r2SCAN+D3(BJ)-ATM run on antiperovskite Sr3NBi, germanium on the nitrogen site, 1 in 7 finished: calculated widest band gap in the vicinity of the Fermi level = 0.431 eV, calculated ε(lowest unoccupied) − ε(highest occupied) = 0.000 eV [lab value: undoped Sr3NBi (Pm-3m): band gap = 0.89 eV (powder, diffuse reflectance)]
HSE run on YSc3In2N6 [C2], O substituting for N (site 1 of 3), 1 in 18 finished: calculated widest band gap in the vicinity of the Fermi level = 2.598 eV, calculated ε(lowest unoccupied) − ε(highest occupied) = 0.000 eV
DD-RSH-CAM run on GaAl5P6 [#115], boron on the aluminum site (site 3 of 3), 1 in 20 finished: calculated widest band gap in the vicinity of the Fermi level = 2.311 eV, calculated ε(lowest unoccupied) − ε(highest occupied) = 2.311 eV
HSE run on K2ThF6 [P-62m], O substituting for F (10-fold site), 5.56% O finished: calculated widest band gap in the vicinity of the Fermi level = 3.945 eV, calculated ε(lowest unoccupied) − ε(highest occupied) = 3.945 eV, M_tot per cell = 1 μ_B, largest on-site spin moment = 0.916 μ_B
MS1 run on Ga5Al3Sb8 [Amm2] finished: calculated widest band gap in the vicinity of the Fermi level = 0.734 eV, calculated ε(lowest unoccupied) − ε(highest occupied) = 0.734 eV
TM run on AgInS2 [R3m], neutral S vacancy (6-fold site), 28-atom cell finished: calculated widest band gap in the vicinity of the Fermi level = 0.922 eV, calculated ε(lowest unoccupied) − ε(highest occupied) = 0.922 eV [lab value: undoped AgInS2 (chalcopyrite, I-42d): band gap = 1.9 eV]
HSE run on CaInAlS4 [Cmcm], neutral H interstitial, 28-atom cell finished: calculated widest band gap in the vicinity of the Fermi level = 1.650 eV, calculated ε(lowest unoccupied) − ε(highest occupied) = 0.000 eV
HSE06+SOC run on Al3PAsSb [P1], Ge substituting for Al (site 6 of 6), 1 in 24 (remark: doubtful: the cells may be in different spin or electronic states, so their differences needn't come from the stated change) finished: calculated widest band gap in the vicinity of the Fermi level = 0.965 eV